First-principles data

Crystal & Symmetry & System & Functional & Remark & Calculated electronic band gap [eV] & experiment \\
\hline
AlB3As4 & Pmm2 & at 1.5 GPa & PBE+D3(BJ) & - & 0.0 & - \\
GeBi$_{2}$S$_{2}$Te$_{2}$ & I-4m2 & - & LDA & - & 0.0 & - \\
CdSn$_{3}$O$_{4}$ & P4mm & - & LDA & - & 0.0 & - \\
Sb$_{2}$O$_{2}$ClBr & - & freestanding sheet & HSE06 & - & 2.7 & - \\
Sn3GeO8 & Cmmm & - & LDA & - & 0.5 & - \\
monoclinic Cr$_{3}$Te$_{4}$ & - & spins alternating (010) planes & HSE06 & - & 0.0 & - \\
Hf2S3O & P21 & -0.8% biaxial strain in the (100) plane & HSE06@PBE & - & 2.3 & - \\
Sr$_{2}$TiSnO$_{6}$ & I4/m & +3% uniaxial strain along [001], other dimensions held & HSE06 & - & 4.1 & - \\
Ba$_{2}$ZrSnO$_{6}$ & Fm-3m & +2% biaxial strain in the (001) plane, other dimensions held & HSE06@PBE & - & 5.0 & unstrained BaZr0.5Sn0.5O3 (alloy, Pm-3m): band gap 4.2 eV (UV-vis diffuse reflectance at room temperature) \\
ZnBi2GeO6 & R3 & on the lattice of ZnBi2SnO6 & HSEsol & - & 4.1 & - \\
SnC$_{2}$O$_{6}$ & C2 & - & HSE06@PBE & - & 4.6 & - \\
Rb$_{2}$SiF$_{6}$ (rubidium fluorosilicate) & Fm-3m & -1% uniaxial strain along [111] & HSE06@PBE & - & 9.6 & - \\
HfCoNiSi$_{2}$ & I-4m2 & - & WC & - & 0.0 & - \\
SiGe & R3m & - & HSE06 & - & 1.0 & Si0.5Ge0.5 (alloy, amorphous): optical gap 1.43 eV (film, hydrogenated a-Si,Ge:H, about 50 at.% Ge, magnetron sputtered, Tauc plot) \\
SiSSe & I2$_{1}$2$_{1}$2$_{1}$ & - & LDA & - & 2.2 & - \\
α-LiFeO2-type lithium indium oxide & - & -3.6% biaxial strain in the (001) plane & PBE+D3(BJ) & - & 1.8 & unstrained LiInO2 (tetragonal, I41/amd): band gap 4.0 eV (powder, UV-vis diffuse reflectance) \\
Al$_{6}$MoO$_{12}$ & R-3 & +3.38% shear strain between [11-20] and [1-100] & r²SCAN & - & 2.7 & - \\
KAuBr$_{2}$ & P-3m1 & - & GW (G₀W₀@PBE) & - & 2.2 & - \\
CdZnO$_{2}$ & P3m1 & - & HSE06+D3(BJ) & - & 1.5 & - \\
Li$_{2}$HCl & R-3m & - & PBE0@PBE & - & 5.8 & - \\
defect chalcopyrite cadmium thiogallate & - & - & HSE03 & - & 3.0 & band gap 3.44 eV \\
Hg2SeTe & R3m & on the lattice of Cd2SeTe & B3LYP & doubtful: the k-mesh, or the interpolation on it, may be too coarse & 0.4 & - \\
RbP$_{2}$BiSe$_{6}$ & P2$_{1}$ & - & PBE+D4 & - & 1.7 & - \\
WMoS3Se & P3m1 & -0.5% biaxial strain in the (0001) plane & WC & - & 0.7 & - \\
LiBr & Pm-3m & - & GW (G₀W₀@PBE) & - & 5.0 & LiBr (NaCl structure, Fm-3m): band gap 7.95 eV \\
Ge3Si & C2/m & - & GW (G₀W₀@PBE) & doubtful: the step to a band edge, which was taken from another method's bands, may not hold here & 0.8 & - \\
Na2PbNP & P4/mmm & - & RPBE+D3 & - & 0.0 & - \\
BN (boron nitride) & P6$_{3}$/mmc & +3.6% biaxial strain in the (0001) plane, other dimensions held & optB88-vdW & - & 3.0 & unstrained BN (h-BN, P63/mmc): band gap 6.1 eV \\
TiSeTe & - & sheet, on the lattice of ZrSeTe & r²SCAN & - & 0.2 & - \\
Co3Pd4Ni3 & Cm & -2.4% uniaxial strain along [100] & PBEsol & - & 0.0 & - \\
Rb2Te & P63/mmc & at 1.5 GPa & LDA & - & 1.6 & Rb2Te (phase not stated) at ambient pressure: band gap 3.3 eV \\
SiSe$_{2}$ (silicon diselenide) & I-42d & on the lattice of SiS2 & revPBE & - & 2.2 & unstrained SiSe2 (phase not stated): band gap 2.4 eV \\